Calculated properties

HSE06 hybrid DFT predicts that a sheet of chloromagnesite (MgCl2) (2-layer-thick film) has a calculated direct band gap of 7.427 eV. Experimentally, bulk MgCl2 (R-3m) has a band gap of 9.2 eV.

HSE06 hybrid DFT predicts that beta-Ge3N4 [P63/m] has a calculated direct band gap of 3.228 eV.

GGA-PBEsol gives the (001) surface of rubidium bismuth oxide (RbBiO2) [C2/c] (slab thickness = 10.1 Å) a calculated direct band gap of 2.052 eV.

PBE+D2 predicts that zirconium oxide (ZrO2) [P42/nmc] has a calculated direct band gap of 4.156 eV. When ZrO2 (tetragonal, P42/nmc) is measured, the smallest direct gap is 5.87 eV (film, nanostructure, 5 nm layers in Al2O3 nanolaminate, Al2O3 absorption subtracted, optical transmission and reflection).

revPBE gives the Ge3Si (11-20) surface [P3m1] (H-terminated 6.0 Å slab) a calculated direct band gap of 2.401 eV.

PBE0@PBE gives a sheet of Bi2Y2Se3Te3 [Cm] (2-layer-thick film) a calculated direct band gap of 1.454 eV.

rev-vdW-DF2 gives a sheet of WO2F2 [Cmcm] (1 layer) a calculated direct band gap of 3.642 eV.

r²SCAN+D3(BJ) gives a sheet of MoWS2Se2 [Pm] (1 ML) a calculated direct band gap of 1.716 eV. In the lab, MoWS2Se2 (alloy, P63/mmc) shows an optical gap of 1.74 eV (nanostructure, UV-Vis absorbance).

HSE06 hybrid DFT predicts that yttrium scandium indium nitride (YScInN3) [I4mm] has a calculated direct band gap of 1.773 eV.

revPBE predicts that the monoclinic TaLaO4 (001) surface [P21/c] (slab thickness = 11.5 Å) has a calculated direct band gap of 3.964 eV.

HSE06@PBE gives a sheet of indium gallium selenide (InGaSe2) [Cm] (2-layer-thick film) a calculated direct band gap of 1.901 eV.

HSE06@PBE gives the antifluorite Mg2Ge (111) surface [Fm-3m] (slab thickness = 11.0 Å) a calculated direct band gap of 1.349 eV. In the lab, bulk Mg2Ge (Fm-3m) shows a smallest direct gap of 1.64 eV.

HSE06@PBE predicts that the rock-salt LiCl (110) surface [Fm-3m] (slab thickness = 3.6 Å) has a calculated direct band gap of 6.461 eV. As measured, bulk LiCl (rock salt, Fm-3m) has a band gap of 9.4 eV (mostly low-temperature values).

HSEsol predicts that the cubic HgTe (110) surface [F-43m] (slab thickness = 11.5 Å) has a calculated direct band gap of 0.955 eV. Experiment gives bulk HgTe (zincblende, F-43m) a band gap of 0.0 eV (298 K, zero-gap, direct).

r2SCAN meta-GGA gives Zn2SiO4 [Pbam] a calculated direct band gap of 3.075 eV. In the lab, Zn2SiO4 (willemite, R-3) shows a band gap of 5.4 eV.

HSE06@PBE predicts that a sheet of Re3Se4Cl [P-1] (2-layer-thick film) has a calculated direct band gap of 2.033 eV.

HSE06@PBE gives hafnium zirconium oxide (HfZrO4) [P21] a calculated direct band gap of 6.191 eV.

HSE06@PBE gives the wurtzite AlP (10-10) surface (slab thickness = 16.7 Å) a calculated direct band gap of 2.692 eV. In experiments on bulk AlP (phase not stated), the smallest direct gap is 3.62 eV (77 K).

DFT-LDA predicts that beta-Si3N4 [P63/m] has a calculated direct band gap of 4.311 eV. In the lab, Si3N4 (γ, spinel, Fd-3m) shows a band gap of 5.05 eV.

DFT-LDA predicts that a sheet of gallium selenide (GaSe) [P-6m2] (4-layer-thick film) has a calculated direct band gap of 1.200 eV. Experimentally, bulk GaSe (ε, P-6m2) has a smallest direct gap of 2.03 eV (single crystal, 300 K, from excitonic lineshape fit to absorption edge, E perpendicular to c, optical absorption).

WC gives a sheet of BN [P-6m2] (1 ML) a calculated direct band gap of 4.659 eV. In experiments on BN (hexagonal (h-BN), P63/mmc), the smallest direct gap is 6.4 eV (film, 300 K, photocurrent spectroscopy).

r2SCAN meta-GGA predicts that the (010) surface of strontium phosphide (Sr3P4) [Fdd2] (slab thickness = 12.9 Å) has a calculated direct band gap of 1.131 eV.

WC predicts that ferroelectric NbLiO3 [R3c] has a calculated direct band gap of 3.421 eV. Measurements on NbLiO3 (R3c) find a smallest direct gap of 3.8 eV (single crystal, optical absorption).

GGA-PBEsol gives the (010) surface of sodium lithium carbide (Na5LiC6) [Imm2] (slab thickness = 12.1 Å) a calculated direct band gap of 3.320 eV.

HSE06@PBE predicts that the (111) surface of antifluorite K2PtCl6 [Fm-3m] (17.3 Å film) has a calculated direct band gap of 3.281 eV.

PBE0@PBE predicts that orthorhombic KO4Cl has a calculated direct band gap of 8.432 eV. As measured, KO4Cl (Pnma) has a band gap of 6.0 eV (approximate value).

DFT-LDA predicts that a sheet of SnSSe [P3m1] (3-layer-thick film) has a calculated direct band gap of 1.028 eV.

GGA-PBEsol gives the (100) surface of Mg2Sn3O8 [C2/m] (9.9 Å film) a calculated direct band gap of 2.752 eV.

rVV10 predicts that a sheet of MoTe4Br [P-1] (2-layer-thick film) has a calculated direct band gap of 0.858 eV.

HSE06 hybrid DFT gives indium telluride (InTe) [P63/mmc] a calculated direct band gap of 0.903 eV. When InTe (P63/mmc) is measured, the band gap is 2.1 eV (film, 1 layer, scanning tunnelling spectroscopy).

HSE06@PBE predicts that Si3C2Ge [C2221] has a calculated direct band gap of 1.004 eV.

GGA-PBEsol gives the BeGeAs2 (11-20) surface [P3m1] (slab thickness = 7.6 Å) a calculated direct band gap of 1.016 eV.